r2SCAN run on Bi2 S3 [P21/m], using the Bi2Se3 cell parameters (remark: without LO-TO splitting) finished: highest-frequency Γ mode without LO–TO splitting = 268 cm⁻¹
DD-PBE0 run on N2 Si1 Zn1 [P3m1], +1.5% strain along [11-20], no Poisson relaxation finished: theoretical VBM–CBM gap = 2.0 eV
MS-PBEl run on V2CGe [P63/mmc], +1.12% shear strain between [1-100] and [11-20] finished: density of states N(E) averaged over approximately E_F ± 0.2 eV = 0.589 states/eV per atom
PBEsol run on rutile SnO2, under an applied pressure of 5 GPa finished: average volume per atom = 12 Å3/atom; vs lab value: SnO2 (P42/mnm) at ambient pressure: volume 11.92 Å³/atom (diffraction)
HSE06 run on Al1 B1 N2 [R3m], ε_[0001] = +1.5%, uniaxial finished: theoretical VBM–CBM gap = 4.1 eV
r2SCAN run on Al3 Pd1 Sr1 [I4mm] finished: density of states N(E) averaged over approximately E_F ± 0.2 eV = 0.416 states/eV per atom, Drude plasma energy ħω_p averaged over directions = 5.487 eV, Drude ħω_p (ab-plane component) = 5.507 eV, bare c-axis plasma frequency ω_p,c = 5.447 eV, ρ × λ (directional average) = 12.97 10⁻¹⁶ Ω m², in-plane ρλ product = 12.35 10⁻¹⁶ Ω m²
PBEsol run on As3 Ga1 In3 N1 [Amm2] finished: average volume per atom = 23 Å3/atom
r2SCAN run on As1 Ga3 In1 P1 Sb2 [Pm] (remark: without LO-TO splitting) finished: highest-frequency Γ mode without LO–TO splitting = 343 cm⁻¹
PBEsol run on Mg1 S4 Te2 Zn5 [Cm], using the CdZn5S4Te2 cell parameters finished: frequency of the lowest Γ-point optical mode (negative values denote imaginary frequencies) = 43.42 cm⁻¹
PBEsol+DMFT run on Al2 Ru5 [R-3m], using the Fe5Al2 cell parameters finished: theoretical VBM–CBM gap = 0.0 eV
PBEsol run on Be3 Te5 Zn2 [I-4m2] finished: formation energy per atom = -0.4 eV per atom
mBEEF run on Mo1 S1 Te1 [F-43m] finished: average volume per atom = 23 Å3/atom
r2SCAN run on Al4 Cu1 Ti1 [P3m1] finished: resistivity ρ at 300 K = 36 μΩ·cm
PBEsol run on Lu1 O4 W1 [P2/c] (remark: without LO-TO splitting) finished: highest-frequency Γ mode without LO–TO splitting = 822 cm⁻¹
PBEsol run on Ir1 Mo1 Nb1 Ti1 [F-43m] finished: density of states N(E) averaged over approximately E_F ± 0.2 eV = 0.645 states/eV per atom, mean Fermi speed = 3.050 10⁵ m/s, arithmetic mean of the Voigt and Reuss shear moduli = 104.6 GPa, isotropic Young's modulus in the Voigt–Reuss–Hill (VRH) scheme = 274.1 GPa, C11 = 415.8 GPa, C12 = 154.6 GPa
HSE06 run on Ga1 Hf3 Rh6 Zn2 [Immm], under an applied pressure of 15 GPa finished: theoretical VBM–CBM gap = 0.0 eV
r2SCAN run on TaVMoP3 [Cm] finished: formation energy per atom = -0.8 eV per atom
PBEsol run on Ba2TlInBr5Cl [P1] finished: total (electronic + ionic) dielectric constant = 10
r2SCAN run on BaAgSi [P63/mmc], on the lattice of BaCuSi finished: resistivity ρ at 300 K = 30 μΩ·cm
HSE06 run on Mg3Mn3Se4Te2 [P3m1] (remark: not the ground state) finished: highest spin moment of any atom = 4.617 μB
r2SCAN run on Ba1 Ca2 O3 [Immm] finished: average volume per atom = 16 Å3/atom
r2SCAN run on Ag1 Sn1 Sr1 [Imm2] finished: resistivity ρ at 300 K = 46 μΩ·cm
optB88-vdW run on Al2 Pd1 [Fm-3m], +3.6% biaxial strain parallel to (001), zero out-of-plane strain finished: frequency of the lowest Γ-point optical mode (negative values denote imaginary frequencies) = 187.5 cm⁻¹
PBEsol run on Nb1 O1 [Pm-3m], ε_[111] = +0.5%, uniaxial finished: theoretical VBM–CBM gap = 0.0 eV; vs lab value: unstrained Nb1 O1 (Pm-3m): band gap 0 eV (a metal, no gap)
r2SCAN run on Fe1 Sb1 Zn1 [P4/nmm], using the CuFeSb cell parameters (remark: without LO-TO splitting) finished: highest-frequency Γ mode without LO–TO splitting = 244 cm⁻¹
rMS-RPBEl run on CdZnGe2Bi4 [I-4], -1.5% biaxial strain in the (001) plane finished: density of states N(E) averaged over approximately E_F ± 0.2 eV = 0.130 states/eV per atom
r2SCAN run on Ge2 Si7 Sn1 [R3m] (remark: without LO-TO splitting) finished: highest-frequency Γ mode without LO–TO splitting = 497 cm⁻¹
PBEsol run on Ga2 Ge1 O4 [Ama2], -2% isotropic strain within the (010) plane finished: E_strain = 4.896 meV/atom, avg. in-plane stress (+ = tension) = -2.723 GPa
MACE-MPA-0 (machine-learned potential) run on Al4 Ta1 Ti3 [C2] finished: average volume per atom = 16 Å3/atom
GFN1-xTB (tight binding) run on PtS [P42/mmc], -3% biaxial strain in the (100) plane finished: E_strain = 17.34 meV/atom, avg. in-plane stress (+ = tension) = -5.181 GPa
r2SCAN run on Cl1 Mg2 N1 [P63/mmc] finished: frequency of the lowest Γ-point optical mode (negative values denote imaginary frequencies) = 56.41 cm⁻¹, direction-averaged lattice contribution to the thermal conductivity at room temperature = 10.68 W/(m K), phonon thermal conductivity perpendicular to the c-axis at room temperature = 13.04 W/(m K), lattice contribution to the c-axis thermal conductivity at room temperature = 5.958 W/(m K), direction-averaged lattice contribution to the thermal conductivity at room temperature with every element isotopically pure = 11.23 W/(m K)
PBEsol run on monoclinic Cu2SnS3, under an applied pressure of 3 GPa finished: a-axis length = 6.518 Å, length of lattice vector b = 11.28 Å, unit-cell edge length c = 6.537 Å, density ρ = 5.019 g/cm³, mean distance to the closest neighbouring atom = 2.266 Å, shortest center-to-vertex distance in the Sn coordination polyhedron = 2.396 Å; vs lab value: Cu2SnS3 (Cc): a = 6.653, b = 11.537, c = 6.665 Å (single crystal, single-crystal X-ray diffraction, on the paper's own axes); Cu2SnS3 (monoclinic, Cc) at ambient pressure: density 4.708 g/cm³ (single crystal, X-ray density)